{"compound": "Pd21Rh3Y8", "space_group": "P4/mmm", "method": "DFT-r2SCAN", "largest atomic moment [μB]": 0.62, "magnetisation [T]": 0.00, "size of the spin polarisation at Fermi level [%]": 0.00, "lead of parallel spins over the best other order [meV per magnetic atom]": -12}
{"compound": "copper germanate (CuGeO3)", "space_group": "I4_1/amd", "method": "r2SCAN+U+rVV10", "largest atomic moment [μB]": 0.73, "magnetisation [T]": 0.00, "lead of parallel spins over the best other order [meV per magnetic atom]": -13}
{"compound": "Pb2Fe4W", "space_group": "Ibam", "method": "DFT-r2SCAN", "largest atomic moment [μB]": 2.92, "magnetisation [T]": 0.00, "size of the spin polarisation at Fermi level [%]": 0.00, "lead of parallel spins over the best other order [meV per magnetic atom]": -38}
{"compound": "Y2N", "space_group": "R-3m", "method": "r2SCAN+rVV10", "largest atomic moment [μB]": 0.13, "magnetisation [T]": 0.00, "size of the spin polarisation at Fermi level [%]": 0.00, "lead of parallel spins over the best other order [meV per magnetic atom]": -14}
{"compound": "Co8OsO32S7", "space_group": "Pm", "method": "r2SCAN+U", "remark": "the magnetic order is undecided", "largest atomic moment [μB]": 2.62, "magnetisation [T]": 0.21, "lead of parallel spins over the best other order [meV per magnetic atom]": -3.7}
{"compound": "Ga6Ni17O26", "space_group": "P1", "method": "r2SCAN+U", "largest atomic moment [μB]": 1.69, "magnetisation [T]": 0.15, "lead of parallel spins over the best other order [meV per magnetic atom]": -62}
{"compound": "Cd4Ir9Co2Ta3", "space_group": "Cmmm", "method": "DFT-r2SCAN", "largest atomic moment [μB]": 1.56, "magnetisation [T]": 0.00, "size of the spin polarisation at Fermi level [%]": 0.00, "lead of parallel spins over the best other order [meV per magnetic atom]": -52}
{"compound": "ScGdRb2O4", "space_group": "P2/c", "method": "r2SCAN+rVV10", "largest atomic moment [μB]": 6.85, "magnetisation [T]": 0.00, "lead of parallel spins over the best other order [meV per magnetic atom]": -2}
{"compound": "Co2NbAl", "space_group": "P4/mmm", "method": "DFT-r2SCAN", "largest atomic moment [μB]": 1.35, "magnetisation [T]": 0.00, "size of the spin polarisation at Fermi level [%]": 0.00, "lead of parallel spins over the best other order [meV per magnetic atom]": -8, "lab value": "Co2NbAl (Fm-3m): saturation moment per atom 0.338 μB (at 4.2 or 5 K); Co2NbAl (Fm-3m): ordered moment 0.67 μB (for Co)"}
{"compound": "W3MnMgN5", "space_group": "R3m", "method": "DFT-r2SCAN", "remark": "the magnetic order is undecided", "largest atomic moment [μB]": 3.78, "magnetisation [T]": 0.00, "size of the spin polarisation at Fermi level [%]": 0.00}
{"compound": "GaCoPt2", "space_group": "I4/mmm", "method": "OFR2", "largest atomic moment [μB]": 1.86, "magnetisation [T]": 0.44, "size of the spin polarisation at Fermi level [%]": 7, "lead of parallel spins over the best other order [meV per magnetic atom]": 86}
{"compound": "AlV2O4", "space_group": "P2/m", "method": "DFT-r2SCAN", "remark": "the magnetic order is undecided", "largest atomic moment [μB]": 1.94, "magnetisation [T]": 0.00, "size of the spin polarisation at Fermi level [%]": 0.00, "lead of parallel spins over the best other order [meV per magnetic atom]": -268}
{"compound": "CsRu3O6", "space_group": "P21/m", "method": "r2SCAN+U", "largest atomic moment [μB]": 1.25, "magnetisation [T]": 0.00, "lead of parallel spins over the best other order [meV per magnetic atom]": -18}
{"compound": "Ta3Cu6La3Ba6O25", "space_group": "Pmmm", "method": "DFT-r2SCAN", "largest atomic moment [μB]": 0.56, "magnetisation [T]": 0.00, "size of the spin polarisation at Fermi level [%]": 0.00, "lead of parallel spins over the best other order [meV per magnetic atom]": -57}
{"compound": "cobalt(II,III) oxide (Co3O4)", "space_group": "Fd-3m", "method": "DFT-r2SCAN", "largest atomic moment [μB]": 2.34, "magnetisation [T]": 0.00, "lead of parallel spins over the best other order [meV per magnetic atom]": -21.6, "lab value": "ordered moment 3.26 μB (for Co²⁺ on the tetrahedral site, at 4.2 K, by neutron diffraction)"}
{"compound": "Al2MnMg", "space_group": "P4/nmm", "method": "DFT-r2SCAN", "largest atomic moment [μB]": 3.11, "magnetisation [T]": 0.55, "size of the spin polarisation at Fermi level [%]": 15, "lead of parallel spins over the best other order [meV per magnetic atom]": 5}
{"compound": "Pb3Ca2Sr3", "space_group": "P6_3/mcm", "method": "DFT-r2SCAN", "remark": "the magnetic order is undecided", "largest atomic moment [μB]": 0.10, "magnetisation [T]": 0.04, "size of the spin polarisation at Fermi level [%]": 20}
{"compound": "ordered CsFeSn0.125Si1.875O6", "space_group": "P1", "method": "r2SCAN+U", "largest atomic moment [μB]": 3.83, "magnetisation [T]": 0.00, "lead of parallel spins over the best other order [meV per magnetic atom]": -4}
{"compound": "Mo2RhO6", "space_group": "P4_2/mnm", "method": "DFT-r2SCAN", "largest atomic moment [μB]": 0.25, "magnetisation [T]": 0.00, "size of the spin polarisation at Fermi level [%]": 0.00, "lead of parallel spins over the best other order [meV per magnetic atom]": -6}
{"compound": "MgSr5P2F", "space_group": "I4/mcm", "method": "DFT-r2SCAN", "largest atomic moment [μB]": 0.53, "magnetisation [T]": 0.00, "lead of parallel spins over the best other order [meV per magnetic atom]": -146.7}
{"compound": "W2GdTlO8", "space_group": "I-4", "method": "DFT-r2SCAN", "remark": "the magnetic order is undecided", "largest atomic moment [μB]": 6.92, "magnetisation [T]": 0.47, "lead of parallel spins over the best other order [meV per magnetic atom]": -1}
{"compound": "Cr4Sr2KP4", "space_group": "I4mm", "method": "r2SCAN+rVV10", "largest atomic moment [μB]": 2.84, "magnetisation [T]": 0.00, "size of the spin polarisation at Fermi level [%]": 0.00, "lead of parallel spins over the best other order [meV per magnetic atom]": -136}
{"compound": "SrBi7Cu7RuO8Se8", "space_group": "Pm", "method": "DFT-r2SCAN", "remark": "the magnetic order is undecided", "largest atomic moment [μB]": 2.12, "magnetisation [T]": 0.08}
{"compound": "ordered MgHf0.5Zr2Ti0.5N4", "space_group": "I4/mmm", "method": "DFT-r2SCAN", "largest atomic moment [μB]": 0.28, "magnetisation [T]": 0.03, "size of the spin polarisation at Fermi level [%]": 8}